First-principles data

TbPt4Au (F-43m) | GGA-PBEsol | formation energy -0.7 eV/atom
W4NiGaS8 (F-43m) | MACE-MPA-0 (machine-learned potential) (remark: without LO-TO splitting) | ω_max(Γ) 513 1/cm
Co7Ir (P4/mmm) | r2SCAN meta-GGA (remark: doubtful: it relaxed to a cell whose proportions differ from the given one's by over 8%) | formation energy 0.0 eV/atom
C8H16N2O8S2 (P-1), -1.5% uniaxial strain along [001] | r2SCAN+D3(BJ) | volume per atom 9 Å3/atom [experiment: unstrained C8H16N2O8S2 (P-1): volume = 9.32 Å³/atom (295 K, diffraction)]
MoAg7 (I4/mmm) | MACE-MPA-0 (machine-learned potential) (remark: not the ground state) | formation energy 0.4 eV/atom
AuAg2S2 (C2/m) | r2SCAN meta-GGA | formation energy -0.1 eV/atom
rutile vanadium(IV) oxide | HSE06 hybrid DFT | volume per atom 10 Å3/atom [experiment: volume = 9.77 Å³/atom (diffraction)]
Mg2CuFeO3Se (P4/nmm) | r2SCAN meta-GGA (remark: doubtful: it includes the strain energy of another functional's geometry) | formation energy -1.5 eV/atom